Calculated properties

Within HSE06@PBE, the InGaN2 (110) surface [I-42d, no. 122] (3.4 Å film) is found to have an ionisation energy of 6.35 eV.
Within r2SCAN meta-GGA, a neutral Pd monovacancy (V_Pd) in MnP-type PdGe (32-atom cell) is found to have a mean density of states in a window of roughly ±0.4 eV centred on E_F of 0.272 states/eV per atom.
Within r2SCAN meta-GGA, a two-dimensional (2D) nanosheet of BiVC2 [P63mc, no. 186] (3 layers) (remark: doubtful) is found to have a vacuum work function of 5.86 eV.
HfZrO4 [Cmmm] was studied in r2SCAN meta-GGA, where its calculated E_g equals 4.14 eV.
When bulk Ge2Sb2Te5 (hexagonal, P-3m1) is measured, the optical gap is 0.5 eV. the Ge2Sb2Te5 (010) surface [Cm, no. 8] (12.0 Å film) was studied in optB88-vdW, where its calculated minimum direct band gap equals 0.371 eV.
Within AM05, the (001) facet of galena (PbS) (15.0 Å film) is found to have a surface energy of 0.20 J m-2.
Within DFT (PBE), Ag replacing Na (Ag_Na) in rock-salt NaF [Fm-3m, no. 225] (1 in 16) (remark: doubtful: it includes the strain energy of another functional's geometry) is found to have a substitution energy E_sub of 3.66 eV.
Within DFT (PBEsol), the (0001) surface of Sr3CrN3 [P63/m] (5.3 Å film) (remark: doubtful) is found to have a calculated E_g of 0.45 eV.
Ge replacing Al (Ge_Al) in In2AlAs2Sb [P3m1, no. 156] (1 in 4) was studied in SevenNet-0 (machine-learned potential), where its substitution energy E_sub equals 0.83 eV.
Mo [Im-3m, no. 229] was studied in DFT (PBEsol), where its mean density of states in a window of roughly ±0.2 eV centred on E_F equals 0.622 states/eV per atom and its mean carrier speed at the Fermi energy equals 8.047 10⁵ m/s.
A slab cut parallel to the (0001) plane of Te (about 8 Å thick, with S for the outermost Te) was studied in DFT (PBE) (remark: doubtful), where its mean density of states in a window of roughly ±0.2 eV centred on E_F equals 0.446 states/eV per atom.
Within DFT (PBEsol), Zn replacing Ga (Zn_Ga) in Ga2Al3P5 [Cm, no. 8] (1 in 6) is found to have a lattice constant a of 6.658 Å, a lattice constant b of 19.31 Å, a cell parameter along the c axis of 3.850 Å, a mean dopant–neighbour distance over the 4 closest atoms of 2.347 Å and a change in cell volume per atom of -0.254 %.
Within WC, W substituting for Ti in TiNbC2 [R-3m] (1 in 7) (remark: doubtful: it includes the strain energy of another functional's geometry) is found to have a substitution energy E_sub of 1.85 eV.
Within DFT (PBEsol), a slab cut parallel to the (10-10) plane of InN (about 12 Å thick, with Ga for the outermost In) is found to have an electron affinity χ of 5.13 eV.
Within HSE06 hybrid DFT, a slab cut parallel to the (110) plane of AlP (about 10 Å thick) is found to have a calculated E_g of 1.66 eV.
Within DFT (PBEsol), HfNbC2 [P3m1, no. 156] is found to have a mean density of states in a window of roughly ±0.4 eV centred on E_F of 0.430 states/eV per atom.
The (100) surface of TaWN2 [Pmn21] (7.6 Å film) was studied in DFT (PBEsol), where its surface energy equals 1.66 J m-2.
Si replacing In (Si_In) (site 2 of 3) in Sc2In3AlN6 [Pm, no. 6] (1 in 6) was studied in DFT-LDA, where its calculated largest energy gap near the Fermi level equals 1.724 eV and its calculated energy of the lowest unoccupied state relative to the highest occupied state equals 0.000 eV.
A neutral Mg-on-Co antisite in MgCoGeO4 [Imma] (28-atom cell, from the pure elements) was studied in BLYP (remark: doubtful: it includes the strain energy of another functional's geometry), where its formation enthalpy equals -4.38 eV.
Within DFT (PBEsol), the TaW3 (010) surface [Cmmm, no. 65] (4.5 Å film) is found to have a vacuum work function of 4.74 eV.
Within PET-OMat-S (machine-learned potential), Mn9Cu3C2N [P-3m1] is found to have a formation energy per atom of -0.04 eV/atom.
Within revTPSS, Au replacing Ni (Au_Ni) in Fe3Co2Ni [P4/mmm, no. 123] (1 in 4) (remark: doubtful) is found to have a M_tot per cell of 49.07 μ_B.
Within DFT (PBEsol), a neutral O monovacancy (V_O) (next to 1 Ti) in Hf2ZrTiO8 [Pm, no. 6] (24-atom cell, from the pure elements) is found to have a formation enthalpy of 5.82 eV.
Measurements on GaTe0.5Se0.5 (alloy, monoclinic, C2/m) find a band gap of 1.8 eV (nanostructure, photoluminescence). Within HSE06 hybrid DFT, a sheet of Ga2TeSe [P-3m1] (3 layers) is found to have a calculated E_g of 1.54 eV.